DFT results

formula, symmetry, measured, method, cell volume per atom [A^3/atom]
YAB (YAl3(BO3)4), R32, volume 9.02 Å³/atom (diffraction), hybrid DFT (HSE06), 9.0